Simulation summary

rhombohedral Al₂GaIn₂As₅ (R3m) by PET-MAD-S 1.6 (machine-learned potential) -> elastic Debye temperature θD 295.0 K
hexagonal silver aluminium oxide (P6₃/mmc), Hg-on-Al substitution (Hg(Al)), 12.5% Hg doping, +1% biaxial strain in the (0001) plane by DFT (PBE) -> net spin magnetic moment per cell 0.991 μ_B, maximum atom-resolved spin moment 0.191 μ_B
LaMnRuSi2 (I-4m2) by PET-OMat-S (machine-learned potential) -> bulk modulus B0 115 GPa
GaInSSe, Pb-on-In substitution (Pb(In)) in a sheet, substituted fraction x = 1/9 by DFT (PBEsol) (remark: doubtful) -> net spin magnetic moment per cell 0.500 μ_B, maximum atom-resolved spin moment 0.089 μ_B
monoclinic InAlSc₄N₆ (C2/m) by SevenNet-0 (machine-learned potential) -> bulk modulus B0 210 GPa
trigonal Al₂InAs₃ (P3m1), neutral H in an interstitial position (Hᵢ), 54-atom supercell, referenced to the pure elements by LAK (remark: doubtful: it includes the strain energy of another functional's geometry) -> E_f 1.75 eV
rhombohedral GaInS₃ (R3c) by DFT (PBE) (remark: doubtful: the gap is so narrow that the bands may be crossed or inverted) -> calculated band gap 0.14 eV; vs measured: GaInS3 (P61): band gap = 2.73 eV (imaging spectroscopic ellipsometry)
cubic NbTa₃ (Fm3̄m) by DFT (PBEsol) -> lattice parameter a 6.557 Å
trigonal SnGeSi (P3m1), neutral missing Si atom (v(Si)) (next to 3 Ge and 1 Sn), 24-atom supercell, referenced to the pure elements by MACE-MPA-0 (machine-learned potential) -> E_f 1.42 eV
orthorhombic diantimony triselenide (Pnma) by hybrid DFT (HSE06) -> calculated smallest valence-to-conduction band gap at the same k-point 1.276 eV; vs measured: smallest direct gap = 1.17 eV (orthorhombic, 298 K)
rhombohedral Ge₃C (R3m), Sb-on-Ge substitution (Sb(Ge)) (next to 3 C), substituted fraction x = 1/21 by DFT (PBE) (remark: doubtful: it includes the strain energy of another functional's geometry) -> ΔE_sub 0.51 eV
trigonal HgCd₂F₆ (P3̄m1), Cu-on-Cd substitution (Cu(Cd)), substituted fraction x = 1/8 by DFT (PBEsol) -> net spin magnetic moment per cell 1 μ_B, maximum atom-resolved spin moment 0.715 μ_B
orthorhombic NiPtCo (Imm2) by DFT (PBEsol) -> magnetization M 0.97 Bohr magnetons per atom
Ni3CuAuAg3Sn4 (P2/m) by DFT (PBE) -> mean atomic volume 18.0 Å3/atom
β-trisilicon tetranitride (P6₃/m), neutral missing N atom (v(N)) (site 1 of 2), 42-atom host supercell by DFT (PBEsol) -> mean outward relaxation of the nearest neighbours around the defect -0.091 Å, max. displacement of host atoms 0.091 Å
antifluorite dilithium sulfide (Fm3̄m) by HSE03 -> calculated band gap 4.14 eV
monoclinic GaAlBeO₄ (P2₁/m) by DFT (PBE) -> ΔEf -2.46 eV per atom
indium monoantimonide, (101̄0)-oriented slab, approximately 12 Å thick, with Bi on the outermost Sb sites by PBE+D3 -> valence band maximum below the vacuum level 4.06 eV
InAlN2 (I-42d), (110) surface, 8.2 Å film by DFT (LDA) -> conduction band minimum below the vacuum level 4.53 eV
wurtzite aluminium nitride by TPSS -> calculated band gap 4.20 eV; vs measured: band gap = 6.28 eV
AlBP2 (P3m1), (11-20) surface, 13.9 Å film by PET-OMAD-S (machine-learned potential) -> specific surface energy 0.65 J m⁻²
orthorhombic tungstia (Cmmm), neutral missing O atom (v(O)) (site 2 of 2), biaxially strained by +0.75% in the (110) plane, cell of 32 atoms by DFT (PBEsol) -> mean outward relaxation of the nearest neighbours around the defect 0.185 Å, max. displacement of host atoms 0.185 Å
orthorhombic AlGa₂P₃ (010) (Imm2), film 11.7 angstroms in thickness by DFT (LDA) -> valence band maximum below the vacuum level 5.63 eV
CrAl5 (P6322), Fe substituting for Cr, 1 in 6 by DFT (PBE) -> lattice parameter a 4.824 Å, cell length c 8.749 Å, ⟨d⟩ from the doped site to its 12 NNs 2.744 Å, change in cell volume per atom -0.304 %